Calculations on tetragonal Sn2PbSi5 (P-42m) with r²SCAN yield a formation energy per atom of 0.22 eV/atom.
Calculations on orthorhombic AgPS (Pnma) (+1.2% isotropic strain within the (001) plane) with r²SCAN yield a lattice parameter a of 12.14 Å, a unit cell dimension b of 3.584 Å, a unit-cell parameter c of 5.804 Å, a ρ_calc of 4.496 g cm⁻³, a ⟨dNN⟩ of 2.187 Å and a shortest P–neighbor distance in the first coordination shell of 2.075 Å.
With HSE, we obtain for tetragonal ZnIn2Se4 (P-42m) (-2% isotropic strain within the (001) plane) a mean atomic volume of 27.1 Å³/atom. As measured, unstrained ZnIn2Se4 (I-4) has a volume of 26.60 Å³/atom (diffraction).
Calculations on tetragonal Ti2ZnIn (P4/mmm) with HSEsol yield a mean atomic volume of 16.6 Å³/atom.
Calculations on cubic VInF3 (Pm-3m) (-1% isotropic strain within the (111) plane) with r²SCAN yield a net spin moment of 0.00 μB/atom.
With r²SCAN, we obtain for h-TiAl2 (-3% isotropic strain within the (100) plane) (remark: without LO-TO splitting) a highest-frequency Γ mode without LO–TO splitting of 395 1/cm.
Calculations on Pd4ZnCuAl2 (Cmmm) with GGA-PBEsol yield a mean atomic volume of 13.6 Å³/atom.
Calculations on Co7Al (Fm-3m) (+1.5% uniaxial strain along [001]) with r²SCAN yield a mean atomic volume of 11.1 Å³/atom.
With r²SCAN, we obtain for tetragonal BaCu2P2 (I4/mmm) a bulk modulus B0 of 71 GPa.
With GGA-PBEsol, we obtain for YVO4 (Cmcm) (remark: without LO-TO splitting) a highest-frequency Γ mode without LO–TO splitting of 938 1/cm. As measured, YVO4 (I41/amd) has a highest zone-centre phonon of 891 cm⁻¹ (powder, FT-Raman).
With v2-sregTM, we obtain for Cd3SnSeTe3 (R3m) (on the lattice of Cd3ZnSeTe3) a calculated VBM–CBM gap of 0.40 eV.
Calculations on tetragonal Al3P2Sb (I-4m2) with PET-OMat-S (machine-learned potential) yield a mean atomic volume of 23.7 Å³/atom.
Calculations on Sr3CaSiGeO8 (C2) with BLYP+D3(BJ) yield a formation energy per atom of -3.09 eV/atom.
With GGA-PBEsol, we obtain for trigonal Ga2Al2N3As (P3m1) (P = 10 GPa) a near-Fermi-level density of states (DOS, window half-width ≈ 0.2 eV) of 0.211 states/eV per atom.
Calculations on rhombohedral CaGeTe2 (R-3m) (P = 1 GPa) with GGA-PBEsol yield a calculated lowest direct bandgap of 1.519 eV.
With r²SCAN, we obtain for monoclinic PbSiC (Cm) (remark: doubtful: two programs disagree under PBEsol) an angle between the a and c axes of the conventional cell of 110.4 °.
Calculations on orthorhombic NbWAsP (Imm2) with LDA yield a near-Fermi-level density of states (DOS, window half-width ≈ 0.2 eV) of 0.411 states/eV per atom and a mean Fermi velocity ⟨vF⟩ of 4.766 10⁵ m/s.
Calculations on cubic IrRhAgGa (F-43m) with HSE yield a frequency of the lowest Γ-point optical mode (negative values denote imaginary frequencies) of 136.8 1/cm.
With GGA-PBEsol, we obtain for tetragonal TiRh4Al3 (P4/mmm) a frequency of the lowest Γ-point optical mode (negative values denote imaginary frequencies) of 133.1 1/cm, a ρph(300 K) in the ab plane of 19.86 μΩ cm, a phonon-limited electrical resistivity ρc at 300 K of 16.99 μΩ cm, an electron-phonon coupling parameter of 0.292 and a mean free path of electrons at 300 K of 10.76 nm.
Calculations on NaCuGaBO4 (I-4) with HSE yield a calculated lowest direct bandgap of 2.728 eV.
Calculations on orthorhombic W2AlNi (Pmm2) with optB86b-vdW yield a near-Fermi-level density of states (DOS, window half-width ≈ 0.2 eV) of 0.904 states/eV per atom and a mean Fermi velocity ⟨vF⟩ of 2.656 10⁵ m/s.
With BLYP, we obtain for monoclinic ordered CdSe0.25Te0.75 (Pm) a calculated VBM–CBM gap of 0.39 eV.
With GGA-PBEsol, we obtain for rhombohedral ordered RhBiSe0.75S0.25 (R3) (ε_[11-20] = -0.8%, uniaxial) an elastic strain energy of 0.598 meV atom⁻¹ and a uniaxial tensile stress (negative in compression) of -1.181 GPa.
With TASK, we obtain for rhombohedral Ba2BiSbO6 (-1% isotropic strain within the (0001) plane) a calculated lowest direct bandgap of 3.916 eV.
With LDA, we obtain for Sn2STeSe2 (Cm) a mean atomic volume of 31.9 Å³/atom.
Calculations on YGe2NbO8 (I-4) (on the lattice of ScGe2NbO8) with r²SCAN yield a calculated lowest direct bandgap of 3.522 eV.
Calculations on tetragonal ordered YGa0.5Al0.5 (P4/mmm) with GGA-PBEsol yield a Debye temperature ΘD from the average sound velocity of 310.2 K.
With HSE, we obtain for LiMgPtP (F-43m) a frequency of the lowest Γ-point optical mode (negative values denote imaginary frequencies) of -126.7 1/cm.
With GGA-PBEsol, we obtain for rhombohedral LuCuOS (R-3m) a formation energy per atom of -2.05 eV/atom.
With HSE, we obtain for InGaZnO4 (R3m) (+2% biaxial strain in the (0001) plane, other dimensions held) a calculated lowest direct bandgap of 2.804 eV. Measurements on unstrained InGaZnO4 (R-3m) find a band gap of 3.27 eV (powder, optical gap).
Calculations on tetragonal Y3TiRu4 (P4/mmm) with LAK (remark: doubtful) yield a near-Fermi-level density of states (DOS, window half-width ≈ 0.2 eV) of 0.625 states/eV per atom.
Calculations on ScGaN2 (Pmmn) with HSE yield a calculated lowest direct bandgap of 2.717 eV.